crystal, symmetry, functional, remark, V/N [Å3/atom], measured
BaCdSe2O8, "P-1, #2", r2SCAN meta-GGA, -, 14.7, -
Pd3Au2Al, "Cmmm, #65", r2SCAN meta-GGA, -, 15.6, -
GeO2, "Cc, #9", r2SCAN meta-GGA, -, 16.2, GeO2 (P42/mnm): volume = 9.22 Å³/atom (diffraction)
Ba2TiMnSe6, "P-3m1, #164", SevenNet-0 (machine-learned potential), not the ground state, 26.7, -
InBiTe2, "R3m, #160", r2SCAN meta-GGA, -, 35.6, -
TiV3N4, "Pm-3m, #221", SCAN, -, 8.8, -
Hf12TeS3, P1, HSE06 hybrid DFT, -, 19.8, -
RbCuMnTeS, "C2221, #20", HSE06 hybrid DFT, not the ground state, 26.7, -
Mg4HgSeTe4, Imm2, r2SCAN meta-GGA, -, 32.7, -
Mg5S3TeSe, "Imm2, #44", DFT (PBEsol), -, 19.6, -
Mg3ZnBi2Sb2N8, "P1, #1", DFT (PBEsol), -, 14.9, -
Na2CuF4, P21/c, r2SCAN meta-GGA, -, 11.9, volume = 12.26 Å³/atom (diffraction)